- Li2AuGa (F-43m): DFT (PBEsol) a 6.1395 Å [expt.: a = 6.188 Å (diffraction)]
- wurtzite GaN with 4.17% B on the cation sublattice, no applied stress, one SQS realization with cell contents Ga46B2N48: DFT-LDA (remark: not checked against measurements) lattice constant a 3.127 Å, lattice constant c 5.100 Å
- zinc blende Al0.67Sc0.33N with Ca on 2.08% of the cation sites and O on 2.08% of the anion sites, stress-free, one quasi-random Al31Sc16CaN47O cell: DFT (PBEsol) (remark: not checked against measurements) lattice constant a 4.548 Å
- polar orthorhombic (Pca21) Hf0.5Zr0.5O2 with Sr on 6.25% of the cation sites and compensating vacancies on 3.12% of the O sites, (111) film at -2% biaxial strain, one quasi-random Hf15Zr15Sr2O62 cell: DFT (PBEsol) (remark: not checked against measurements) lattice constant a 5.224 Å, unit-cell parameter b 5.020 Å, lattice constant c 5.088 Å